Calculated properties

Compound  Symmetry  Case  expt.  Theory  Remark  Result
scheelite-type barium tungstate  I41/a  initial structure: C2/c  -  TASK  -  calculated smallest direct gap 5.785 eV
n = 2 Ruddlesden–Popper Ba3Hf2S7  -  -  -  TASK  -  calculated smallest direct gap 1.895 eV
BaSrAl2Ga2O8  P-3  ε_biax = +1% in the (0001) plane  -  PBEsol  -  calculated smallest direct gap 3.511 eV
YHgNS  R-3m  -  -  B3LYP  -  calculated smallest direct gap 1.114 eV
vacancy-ordered double perovskite Rb2ZrCl6  Fm-3m  -  -  HSE06  -  calculated smallest direct gap 5.038 eV
strontium molybdate  I41/amd  -  -  HSEsol  -  calculated smallest direct gap 5.378 eV
MgZnSe2  P3m1  under 3 GPa  -  PBEsol  -  calculated smallest direct gap 1.745 eV
Ga2PSb  P3m1  -1% strain applied along the [1-100] axis  -  HISS  doubtful  calculated smallest direct gap 0.208 eV
Cu2CdSiS2Se2  Fmm2  -  -  HSE06  -  calculated smallest direct gap 1.885 eV
Ba2BiNbO6  C2/m  -  Ba2BiNbO6 (double perovskite, R-3): smallest direct gap 3.24 eV (film, UV-vis transmission and reflection)  LDA  -  calculated smallest direct gap 2.101 eV
Hf2SnSSe5  P3m1  +0.8% strain applied along the [11-20] axis  -  RS-DDH  -  calculated smallest direct gap 1.742 eV
Mg2CdZnO4  P4mm  ε_biax = -1.5% in the (001) plane  -  B3LYP  -  calculated smallest direct gap 3.758 eV
ScCuOS  P4/nmm  under 5 GPa  -  r2SCAN  -  calculated smallest direct gap 2.066 eV
GaAl2B2N5  Imm2  under 4 GPa  -  HSE06  -  calculated smallest direct gap 4.164 eV
rock salt thallium(I) bromide  -  -  TlBr (CsCl structure, Pm-3m): smallest direct gap 3.02 eV (4.2 K, X6+ to X6-)  HSE06  -  calculated smallest direct gap 3.008 eV
Ga7P2As3Sb2  R3m  -  -  HISS  -  calculated smallest direct gap 0.724 eV; hole mass (harmonic mean over directions) 0.194 m_e
Lu3YO6  P3m1  at the lattice parameters of La3YO6  -  DD-r2SCANH  -  calculated smallest direct gap 5.496 eV
HgZn3Te4  R3m  -  -  HSE06  -  calculated smallest direct gap 1.226 eV
ZnIn2GeN4  I-42m  -  -  LDA  -  calculated smallest direct gap 0.563 eV
NaAgHgGeSSe3  P1  ε_biax = -2% in the (010) plane  -  DSH+SOC  -  calculated smallest direct gap 1.616 eV
2H-SnS2  P-3m1  -1.6% biaxial strain in the (10-10) plane  unstrained SnS2 (CdI2 type, P-3m1): smallest direct gap 2.88 eV (single crystal, forbidden direct transitions, optical absorption)  LDA  -  calculated smallest direct gap 1.586 eV
Cs2Te5  C2/m  -  -  PBEsol  -  calculated smallest direct gap 0.360 eV
Hg2Zn4TeSSe4  C2  +1.2% [100]/[010] shear strain  -  DD-r2SCANH  -  calculated smallest direct gap 1.438 eV
wurtsalt ZnZrN2  -  -  -  PBEsol  -  calculated smallest direct gap 2.649 eV
MgHgTe2  P-4m2  at the lattice parameters of CdHgTe2  -  HSE06  -  calculated smallest direct gap 1.318 eV
SiGeO4  P1  under 4 GPa  -  HSE06  -  calculated smallest direct gap 6.595 eV
Na4BrCl3  Amm2  -  -  PBEsol+D3(BJ)+SOC  -  calculated smallest direct gap 4.299 eV
Hf2SnSiO8  Cmm2  -  -  DD-r2SCANH  -  calculated smallest direct gap 5.726 eV
cesium tantalate  Cmmm  -  -  HSE03  -  calculated smallest direct gap 3.446 eV
Sr2AuAs  R-3m  -  -  M06-SX  -  calculated smallest direct gap 0.978 eV; hole mass (harmonic mean over directions) 0.313 m_e
Ba3SiS4O  R3m  -  -  SCAN  -  calculated smallest direct gap 3.279 eV
Zn2Sn2As3Sb  C2  -  -  HSE06  -  calculated smallest direct gap 0.475 eV; hole mass (harmonic mean over directions) 0.075 m_e